LaFeO2S (No. 123) | PBE | net magnetic moment μ: 0.65 μB/atom
palladium chloride (No. 58) | PBEsol | D_calc: 3.924 g/cm3 | mean NN distance: 2.312 Å | cell length a: 6.590 Å | unit-cell parameter b: 6.715 Å | c: 3.391 Å | avg. NN distance at the Pd site (4 neighbors): 2.312 Å; vs lab value: density 4 g/cm³ (rhombic), a = 3.81, b = 11, c = 3.34 Å (diffraction, on the paper's own axes)